## VMoC [No. 157]
MS1 results
calculated band gap: 0.00 eV
measured: VMoC (hexagonal): band gap 0 eV (a metal, no gap)

## Mg$_2$SeTe [No. 122]
GW (G₀W₀@r²SCAN) results
calculated band gap: 3.96 eV

## chalcopyrite ZnSnAs2 [I-42d]
WC results
calculated band gap: 0.00 eV
measured: band gap 0.7 eV (polycrystal, thermal gap from Arrhenius slope of high-temperature conductivity)

## Ag$_2$ZnPbSe$_4$ [No. 82], lattice parameters set to Ag$_2$ZnGeSe$_4$ values
HISS+SOC results
calculated band gap: 0.57 eV

## Pd$_3$Hg [No. 139]
GGA-PBEsol results
calculated band gap: 0.00 eV

## BaInGa$_3$ [No. 119], (001) in-plane biaxial strain of +2%
HSE results
calculated band gap: 0.00 eV

## HfTiSi$_2$O$_8$ [No. 21], ε_[010] = -2.25%, uniaxial
r²SCAN results
calculated band gap: 2.81 eV

## TaS$_2$IBr [No. 2]
DD-PBE0+SOC results
calculated band gap: 2.51 eV

## InSnP [F-43m]
r²SCAN results
calculated band gap: 0.00 eV

## LiS$_8$ [No. 2], at p = 1.5 GPa
HSE06+D3(BJ) results
calculated band gap: 0.00 eV

## V$_2$O$_5$ [No. 2], ε_[100] = -1%, uniaxial
optB88-vdW results
calculated band gap: 1.65 eV
measured: unstrained V2O5 (orthorhombic, Pmmn): optical gap 2.2 eV (single crystal, optical absorption edge)

## Ti$_2$CN [No. 58], lattice parameters set to Zr$_2$CN values
HSE results
calculated band gap: 0.00 eV

## 6H-SiC [P63mc]
HSE results
calculated band gap: 2.94 eV
measured: band gap 3.0 eV (6H, 300 K)

## L12 TiAl$_3$ [No. 221], +1% uniaxial deformation along [110], cell otherwise fixed
r²SCAN results
calculated band gap: 0.00 eV
measured: unstrained TiAl3 (phase not stated): band gap 0 eV (metallic, no gap)

## wurtzite CdSe [No. 186], (11$\bar{2}$0) in-plane biaxial strain of +1.6%
HSE results
calculated band gap: 1.42 eV
measured: unstrained CdSe (hexagonal, P63mc): band gap 1.74 eV

## K3Ta2BiO9 [P-3m1]
HSE results
calculated band gap: 3.15 eV

## CuF$_3$ [No. 167], (10$\bar{1}$0) in-plane biaxial strain of +2.4%
PBEsol+U results
calculated band gap: 0.00 eV

## Se [No. 154]
r²SCANh results
calculated band gap: 1.93 eV
measured: Se (hexagonal, P3121): band gap 1.74 eV (300 K)

## Hg$_2$SeTe [No. 31], lattice parameters set to Cd$_2$SeTe values
LDA results
calculated band gap: 0.00 eV

## CuMo$_5$ [No. 65]
HSE results
calculated band gap: 0.00 eV

## MoSiN$_2$ [No. 156]
OFR2 results
calculated band gap: 0.00 eV

## LuTaO4 [I41/a]
HSE results
calculated band gap: 6.04 eV

## Al$_2$ScZn [No. 216], lattice parameters set to Mg$_2$ScZn values
HSE results
calculated band gap: 0.00 eV

## MgSn$_5$ [No. 65]
HSE results
remark: doubtful: it relaxed to a cell whose proportions differ from the given one's by over 8%
calculated band gap: 0.00 eV

## CsNa2Sb [Fm-3m]
PBE0-1/3 results
calculated band gap: 2.33 eV

## Mg2Cd5S7 [R3m]
HSE results
calculated band gap: 2.49 eV

## SrO2 [Immm], at 10 GPa
HSE results
calculated band gap: 4.46 eV

## Al$_4$InNPAs$_3$ [No. 8], lattice parameters set to Al$_4$GaNPAs$_3$ values
LC-ωPBE results
calculated band gap: 5.93 eV

## SrZnC$_2$O$_6$ [No. 148], (10$\bar{1}$0) in-plane biaxial strain of -0.75%
r²SCAN results
calculated band gap: 4.73 eV

## RuNiIr [No. 107], lattice parameters set to RuNiCu values
optB88-vdW results
calculated band gap: 0.00 eV

## CsSrInI$_6$ [No. 149]
HSE results
calculated band gap: 2.83 eV

## WAlSe$_4$ [No. 12]
HSE results
calculated band gap: 0.00 eV